Computed values

## Pt₂AgNiSi₄ [Pm, no. 6]
DFT (PBEsol) results
density of states within about 0.2 eV of the Fermi level: 0.322 states/eV per atom

## Ir₅Pt₃Ni₂ [Cm, no. 8], Cm ordered phase, 52% dissimilar pairs
DFT (r2SCAN) results
density of states within about 0.2 eV of the Fermi level: 1.069 states/eV per atom
spin polarisation near the Fermi level: -10.00 %
largest spin moment on one atom: 0.948 μB

## ZnIn₄P₄Se [R3m, no. 160]
hybrid DFT (HSE06) results
calculated smallest direct gap: 1.363 eV

## Ba2TiSTe2Se [Immm], on the lattice of Ba2ZrSTe2Se
DFT (r2SCAN) results
calculated band gap: 0.00 eV

## Cs₂MnF₆ (caesium hexafluoromanganate(IV)) [P3̄m1, no. 164], +1% isotropic strain within the (0001) plane
vdW-DF-cx results
net magnetic moment: 0.33 μB/atom

## Rb₂Na₃Br₅ [C2/m, no. 12]
DFT (r2SCAN) results
shortest distance from Na to its first shell of neighbours: 2.842 Å
longest distance from Na to its first shell of neighbours: 3.060 Å

## C₅H₅FIN [P2₁/m, no. 11]
HSE06+D3 results
calculated smallest direct gap: 3.057 eV

## TiMn₄Al [F4̄3m, no. 216]
DFT (PBEsol) results
refractive index at 589 nm: 3.147
refractive index at 193 nm: 1.057

## CsTlIn₂Cl₄ [P2/m, no. 10], lattice fixed to that of RbTlIn₂Cl₄
hybrid DFT (HSE06) results
remark: doubtful
mean electron effective mass: 0.41 m_e

## beta-lead monoxide [Pbcm, no. 57], pressure: 0.5 GPa
SCAN+rVV10 results
calculated smallest direct gap: 2.606 eV
measured: PbO (P4/nmm) at ambient pressure: smallest direct gap 2.84 eV (300 K, optical absorption)

## Li₂CdIn [F4̄3m, no. 216]
LAK results
density of states within about 0.2 eV of the Fermi level: 0.238 states/eV per atom
mean Fermi velocity: 11.71 10⁵ m/s

## Zr₂TiPtSe₈ [P2/m, no. 10], pressure: 4 GPa
rev-vdW-DF2 results
density of states within about 0.4 eV of the Fermi level: 0.286 states/eV per atom

## C₉H₈INO₂S [P1̄, no. 2], pressure: 1.5 GPa
PET-MAD-S 1.6+D3(BJ) (machine-learned potential) results
volume: 10.9 Å³/atom
measured: C9H8INO2S (P-1) at ambient pressure: volume 12.69 Å³/atom (298 K, diffraction)

## TaTi₂Si₂C₅ [P3m1, no. 156]
revTPSS results
density of states within about 0.2 eV of the Fermi level: 0.368 states/eV per atom

## 21R-carborundum [R3m, no. 160], pressure: 2 GPa
DFT (r2SCAN) results
lattice constant a: 3.069 Å
lattice constant c: 52.70 Å
density: 3.252 g/cm³
mean distance to the nearest neighbour: 1.879 Å
shortest distance from C to its first shell of neighbours: 1.878 Å
longest distance from C to its first shell of neighbours: 1.887 Å
measured: SiC (21R, R3m) at ambient pressure: a = 3.079, c = 52.89 Å; SiC (phase not stated) at ambient pressure: density 3.17 g/cm³ (298 K, synthetic)

## AlBiO₃ [C2/m, no. 12], -1% isotropic strain within the (001) plane
HSE06+BSE results
median energy of the optical transitions: 6.415 eV

## Al3InN4 [Pm-3m]
SCAN results
median energy of the optical transitions: 8.761 eV

## Cu₄SnGeTe₆ [Cm, no. 8], uniaxial strain ε = -0.5% along [010]
DFT (r2SCAN) results
lattice constant a: 7.411 Å
lattice constant b: 12.76 Å
lattice constant c: 7.410 Å
density: 6.052 g/cm³
mean distance to the nearest neighbour: 2.583 Å
shortest distance from Sn to its first shell of neighbours: 2.763 Å

## BTe [Fmm2, no. 42]
r2SCAN+D3(BJ) results
calculated smallest direct gap: 2.647 eV

## Nb₂W₅ [R3̄m, no. 166], +2% biaxial strain parallel to (112̄0), zero out-of-plane strain
MACE-MPA-0 (machine-learned potential) results
energy relative to the unstrained cell: 27.32 meV/atom
mean in-plane stress, positive in tension: 12.32 GPa

## VCu₈ [I4/mmm, no. 139]
rSCAN results
density of states within about 0.2 eV of the Fermi level: 0.472 states/eV per atom
spin polarisation near the Fermi level: 24.01 %
largest spin moment on one atom: 2.131 μB

## ZrTi₄Ir [C2/m, no. 12], +2.25% biaxial strain parallel to (001), zero out-of-plane strain
DFT-LDA results
density of states within about 0.2 eV of the Fermi level: 1.178 states/eV per atom

## Al₄NAs₂Sb [R3m, no. 160]
MS-PBEl results
calculated band gap: 0.00 eV

## CsScSe₂ [C2/c, no. 15]
SOGGA results
remark: without LO-TO splitting
highest zone-center phonon frequency: 368 cm-1